Simulation summary

With hybrid DFT (HSE06), we obtain for cubic MnAl (Pm-3m, #221) (+1.5% uniaxial deformation along [111], cell otherwise fixed) a calculated electronic band gap of 0.00 eV.
With DFT (r2SCAN), we obtain for tetragonal TiMnCo4Pb2 (P4/nmm, #129) (remark: doubtful: it includes the strain energy of another functional's geometry) an E_form of 0.06 eV per atom.
Calculations on orthorhombic HfPd6Al (Amm2, #38) with PET-MAD-S 1.6 (machine-learned potential) yield a polycrystalline transverse sound velocity of 2.503 km/s and a Debye temperature from elastic constants of 336.3 K.
With hybrid DFT (HSE06), we obtain for orthorhombic ordered Sc0.6In0.2Ga0.2N (Imm2, #44) (biaxial ε∥ = -1.5%, (001) plane) an a of 3.113 Å, a unit cell dimension b of 4.451 Å, a c-axis length of 15.89 Å, a ρ_calc of 5.876 g/cm3, an average nearest-neighbor distance of 2.187 Å and a shortest center-to-vertex distance in the Ga coordination polyhedron of 2.129 Å.
Calculations on Ba2InP2 (Cmc21) (+1% biaxial strain in the (001) plane) with DFT (r2SCAN) (remark: doubtful) yield a density of states N(E) averaged over approximately EF ± 0.2 eV of 0.286 states/eV per atom.
With GAM, we obtain for trigonal NbMoTe4 (P-3m1, #164) a density of states N(E) averaged over approximately EF ± 0.4 eV of 0.488 states/eV per atom.
With DFT-PBEsol, we obtain for tetragonal Zr5WZn2 (I4/mmm, #139) (biaxial ε∥ = -1%, (110) plane) a mean atomic volume of 18.7 Å³ per atom.
With hybrid DFT (HSE06), we obtain for monoclinic ordered Cd0.25Hg0.25Zn0.5Te (Pm, #6) (+2.4% biaxial (001) strain at constant perpendicular cell length) a CBM effective mass of 0.08 mₑ.
Calculations on Si5Ge3C2 (Cm) (at 6 GPa) with DFT-PBEsol yield a density of states N(E) averaged over approximately EF ± 0.2 eV of 0.090 states/eV per atom.
With DFT (r2SCAN), we obtain for trigonal Ge4Si5C3 (P3m1, #156) (biaxial ε∥ = -0.8%, (0001) plane) a mean atomic volume of 15.7 Å³ per atom.
Calculations on TiMoSe2Te2 (P3m1) (+2.4% biaxial strain in the (0001) plane, other dimensions held) with r2SCAN+rVV10 yield an average nearest-neighbor distance of 2.641 Å, a shortest center-to-vertex distance in the Se coordination polyhedron of 2.556 Å and a longest center-to-vertex distance in the Se coordination polyhedron of 2.591 Å.
With DFT (LDA), we obtain for tetragonal NaLaTi2O6 (P4/mmm, #123) (external pressure of 10 GPa) a calculated minimum direct band gap of 2.139 eV.
Calculations on Mn2Fe2Ge2N (C2/m) with MACE-MPA-0 (machine-learned potential) yield a G_Hill of 50.69 GPa, a polycrystalline Young's modulus (Hill) of 129.2 GPa, a Hill-averaged Poisson ratio of 0.275, a polycrystalline longitudinal sound velocity of 4.561 km/s, a polycrystalline transverse sound velocity of 2.541 km/s and a Debye temperature from elastic constants of 373.1 K.
With PBEsol+D3(BJ), we obtain for orthorhombic In6P4SbAs (C222, #21) (remark: doubtful: it includes the strain energy of another functional's geometry) an E_form of -0.10 eV per atom.
In experiments on MgSiO3 (Pbca), the volume is 10.42 Å³/atom (diffraction). With SevenNet-l3i5 (machine-learned potential), we obtain for high-pressure clinoenstatite (MgSiO3) a mean atomic volume of 10.5 Å³ per atom.
With SevenNet-l3i5 (machine-learned potential), we obtain for rhombohedral Ba3SeO6 (R-3, #148) a C44 of 29.13 GPa, a Hill-averaged Poisson ratio of 0.394, a polycrystalline longitudinal sound velocity of 4.493 km/s, a polycrystalline transverse sound velocity of 1.880 km/s and a Debye temperature from elastic constants of 248.3 K.
With DFT (r2SCAN), we obtain for HfTiNi2Cu2In2 (P-4m2) (P-4m2 order with 100% unlike pairs) a mean atomic volume of 15.0 Å³ per atom.
With vdW-DF-C09, we obtain for tetragonal BaMg2Au2 (I4/mmm, #139) an E_form of -0.62 eV per atom.
Calculations on monoclinic ScW5 (C2/m, #12) with MACE-MPA-0 (machine-learned potential) yield a wavenumber of the lowest-lying optical phonon at the Brillouin zone centre (negative if imaginary) of 120.4 cm-1.
Calculations on orthorhombic Cr2O (Pbcn, #60) (at the lattice parameters of Cr2N) with DFT-PBEsol yield a bulk modulus K of 305 GPa.
With PET-OMat-S (machine-learned potential), we obtain for cubic MnZnSc4Se8 (F-43m, #216) a wavenumber of the lowest-lying optical phonon at the Brillouin zone centre (negative if imaginary) of 65.34 cm-1.
With DFT (r2SCAN), we obtain for trigonal In3AlN3Sb (P3m1, #156) a density of states N(E) averaged over approximately EF ± 0.2 eV of 0.169 states/eV per atom.
Calculations on orthorhombic ScSbTe3 (Cmc21, #36) with TASK (remark: doubtful) yield a mh* (harmonic average over directions) of 0.659 mₑ.
With DFT (LDA), we obtain for cubic TlNiF3 (Pm-3m, #221) (at the lattice parameters of TlPdF3) a calculated electronic band gap of 0.00 eV.
With DFT-PBEsol, we obtain for trigonal Pt3Pd2Cu (P-3m1, #164) a wavenumber of the lowest-lying optical phonon at the Brillouin zone centre (negative if imaginary) of 38.82 cm-1, a reflectance (589 nm) of 72.91 %, an optical constant n at 589 nm of 1.963, an imaginary part of the refractive index at 589 nm of 4.496, an optical constant n at 193 nm of 1.372 and an imaginary part of the refractive index at 193 nm of 1.444.
With r2SCAN+D3(BJ), we obtain for GeGaPSe (P3m1) a mh* (harmonic average over directions) of 0.255 mₑ, a G_Hill of 24.30 GPa, a polycrystalline Young's modulus (Hill) of 59.71 GPa, a C11 of 132.3 GPa and a C12 of 28.66 GPa.
With r2SCAN-L, we obtain for monoclinic ordered P2Te1.5S1.5 (Cm, #8) a calculated electronic band gap of 0.34 eV.
Calculations on BaCaMn4As4 (Pm) with DFT (r2SCAN) yield a net magnetic moment μ of 0.00 μ_B/atom.
With PET-MAD-S 1.6 (machine-learned potential), we obtain for trigonal InBN2 (P3m1, #156) a wavenumber of the lowest-lying optical phonon at the Brillouin zone centre (negative if imaginary) of 183.9 cm-1.
With rVV10, we obtain for triclinic C6H5FN2 (P-1, #2) (external pressure of 3 GPa) (remark: doubtful) a mh* (harmonic average over directions) of 4.252 mₑ.
With DFT (r2SCAN), we obtain for rhombohedral PdPt2Si4 (R-3m, #166) a mean atomic volume of 15.9 Å³ per atom.
Calculations on tetragonal CrFe5Si2 (I4/mmm, #139) with DFT-PBEsol (remark: doubtful) yield a net magnetic moment μ of 0.35 μ_B/atom.